First-principles data

crystal, space group, expt., theory, volume [Å3/atom]
cubic NdMg, "Pm-3m, no. 221", volume = 28.96 Å³/atom (diffraction), PBE, 29.4